DFT results

crystal, symmetry, case, measured, functional, mean atomic volume [A^3/atom]
Mg3Hf4Zr2, #2, at 3 GPa, -, PET-MAD-S 1.6 (machine-learned potential), 21.9
AuNCO, Cmcm, -, -, HSE06+D3, 16.3
Mo2IrNi, #123, -, -, PET-OMat-S (machine-learned potential), 14.1
beta-erbium dihydride, #225, +2% biaxial strain in the (110) plane, unstrained ErH2 (Fm-3m): volume 11.20 Å³/atom (diffraction), SevenNet-0 (machine-learned potential), 11.5
Ba2MgIn3, #8, -, -, HSE12s+SOC, 33.2
Ge3Sn5, R3m, -, -, GFN1-xTB (tight binding), 30.0
Zn5S2Se2Te, R3m, -, -, AM05, 22.4
BaSrAuBi, #216, -, -, r²SCAN, 34.1
Fr2CuAgSO3, #8, -, -, PBEsol, 27.2
BaAuAs, #194, -, -, PET-OMAD-S (machine-learned potential), 26.7
Cs3RbTe2, P-4m2, -, -, PET-OMat-S (machine-learned potential), 59.1
SbB3As4, #115, -, -, BEEF-vdW, 17.8